## Ta2FeInO8 [Cm]
DFT-r2SCAN results
ΔEf: -2.53 eV/atom

## Au2C2N2TeSe [P3m1]
MACE-MPA-0 (machine-learned potential) results
ΔEf: 0.38 eV/atom

## TaCuAgLiTe4 [P222]
PET-OMAD-S (machine-learned potential) results
ΔEf: -0.32 eV/atom

## SnNiCu2 [P4/mmm]
DFT-HSE06 results
ΔEf: -0.08 eV/atom
observed: SnNiCu2 (alloy, Fm-3m): formation enthalpy = -56.39 kJ/mol (298 K, tin solution drop calorimetry)